Q: What does SevenNet-l3i5 (machine-learned potential) give for perovskite-type YRh3B (biaxially strained by +4.5% in the (110) plane)?
A: The atomic volume is 15.6 Å³ per atom.
Experiment gives unstrained YRh3B (Pm-3m) a volume of 14.44 Å³/atom (diffraction).

Q: What does GFN1-xTB (tight binding) give for monoclinic GeSi2 (space group C2/m) (+1.5% axial strain in the [100] direction)?
A: The atomic volume is 23.0 Å³ per atom.

Task: estimate the DFT-PBE result for orthorhombic NdNi2P4 (space group Fddd).
Answer: atomic volume 16.4 Å³ per atom

Task: estimate the PET-OMAD-S (machine-learned potential) result for monoclinic ordered GeSe0.25Te0.75 (space group C2/m).
Answer: atomic volume 24.6 Å³ per atom

Q: What does PBE+D3(BJ) give for cubic Cs2GeF6 (cesium hexafluorogermanate) (space group Fm-3m)?
A: The atomic volume is 20.8 Å³ per atom.
Measurements on Cs2GeF6 (Fm-3m) find a volume of 20.18 Å³/atom (diffraction).

Task: estimate the DFT-PBE result for tetragonal ordered ZnS0.5Se0.5 (space group P-4m2).
Answer: atomic volume 21.8 Å³ per atom

Task: estimate the SevenNet-0 (machine-learned potential) result for L12 NbZn3 (space group Pm-3m).
Answer: atomic volume 15.4 Å³ per atom
Measurements on it find a volume of 15.22 Å³/atom (diffraction).

Q: What does CHGNet 0.3.0 (machine-learned potential) give for γ′-TaCo3 (biaxially strained by +0.75% in the (110) plane)?
A: The atomic volume is 12.2 Å³ per atom.
Experiment gives unstrained TaCo3 (Pm-3m) a volume of 12.36 Å³/atom (diffraction).

Task: estimate the AM05 result for ThAu2 (space group P6/mmm) (at 4.5 GPa).
Answer: atomic volume 21.1 Å³ per atom
Experimentally, ThAu2 (P6/mmm) at ambient pressure has a volume of 22.25 Å³/atom (diffraction).

Task: estimate the optB88-vdW result for tetragonal Ni6SbSe2 (space group I4mm).
Answer: atomic volume 14.4 Å³ per atom

Task: estimate the DFT-PBEsol result for orthorhombic AsTaSe4 (space group Cmmm).
Answer: atomic volume 24.0 Å³ per atom

Task: estimate the DFT-PBEsol result for orthorhombic ordered Ta0.5Nb0.5P (space group Imm2) (biaxially strained by -2% in the (010) plane).
Answer: atomic volume 15.2 Å³ per atom

Q: What does PW91 give for WIrO4 (space group Cmmm) (-2.4% uniaxial strain along [010])?
A: The atomic volume is 11.1 Å³ per atom.

Task: estimate the DFT (LDA) result for tetragonal InTe (indium monotelluride) (space group I4/mcm) (biaxially strained by +3% in the (001) plane).
Answer: atomic volume 31.0 Å³ per atom
In the lab, unstrained InTe (Fm-3m) shows a volume of 29.22 Å³/atom (diffraction).

Q: What does PET-OMat-S (machine-learned potential) give for rhombohedral ordered Hf0.5Zr0.5C (space group R-3m) (-1.2% axial strain in the [1-100] direction)?
A: The atomic volume is 12.7 Å³ per atom.

Q: What does PBE+U give for orthorhombic RbCoSiO4 (space group Pnma)?
A: The atomic volume is 16.5 Å³ per atom.

Task: estimate the MACE-MPA-0 (machine-learned potential) result for tetragonal TiNbO4 (space group I-4m2) (+0.8% axial strain in the [110] direction).
Answer: atomic volume 12.5 Å³ per atom

Task: estimate the DFT (LDA) result for tetragonal SeMoO6 (space group P4/mmm).
Answer: atomic volume 13.4 Å³ per atom

Q: What does DFT-PBEsol give for rhombohedral Ta4Nb3C7 (space group R-3m) (biaxially strained by -1.5% in the (0001) plane)?
A: The atomic volume is 10.8 Å³ per atom.

Q: What does SevenNet-l3i5 (machine-learned potential) give for tetragonal Bi2OSCl2 (space group P-4m2)?
A: The atomic volume is 22.4 Å³ per atom.

Task: estimate the MS2 result for hexagonal IrPdGe (space group P-62m).
Answer: atomic volume 14.8 Å³ per atom

Q: What does revTPSS give for Ca3PCl3 (space group Pm-3m)?
A: The atomic volume is 26.3 Å³ per atom.
As measured, Ca3PCl3 (Pm-3m) has a volume of 26.22 Å³/atom (diffraction).

Task: estimate the DFT-PBEsol result for orthorhombic TiNiGe (space group Pnma).
Answer: atomic volume 13.5 Å³ per atom

Task: estimate the MACE-MPA-0 (machine-learned potential) result for TiW2 (space group Cmmm).
Answer: atomic volume 16.1 Å³ per atom

Task: estimate the DFT (r2SCAN) result for cubic calcium fluoride (biaxially strained by +0.5% in the (111) plane).
Answer: atomic volume 13.5 Å³ per atom
When unstrained CaF2 (Fm-3m) is measured, the volume is 13.59 Å³/atom (diffraction).

Task: estimate the DFT-PBEsol result for tetragonal BaPd2P2 (space group P4/mmm).
Answer: atomic volume 20.0 Å³ per atom

Q: What does MACE-MPA-0 (machine-learned potential) give for rhombohedral ordered HTa0.5Nb0.5O3 (space group R3)?
A: The atomic volume is 9.3 Å³ per atom.

Q: What does MACE-MPA-0 (machine-learned potential) give for Zr2Ti3N5 (space group R-3m) (+1.5% biaxial strain in the (0001) plane)?
A: The atomic volume is 10.8 Å³ per atom.

Q: What does PET-OMAD-S (machine-learned potential) give for cubic Li2Sn (space group Fm-3m)?
A: The atomic volume is 22.6 Å³ per atom.

Task: estimate the PET-OMat-S (machine-learned potential) result for tetragonal InGa2N3 (space group I-4m2).
Answer: atomic volume 13.1 Å³ per atom

Q: What does PET-MAD-S 1.6 (machine-learned potential) give for wolframite-type ScTaO4 (space group P2/c)?
A: The atomic volume is 11.6 Å³ per atom.

Task: estimate the DFT-PBE result for rhombohedral Hg2BiBr (space group R-3m) (under an applied pressure of 4 GPa).
Answer: atomic volume 28.1 Å³ per atom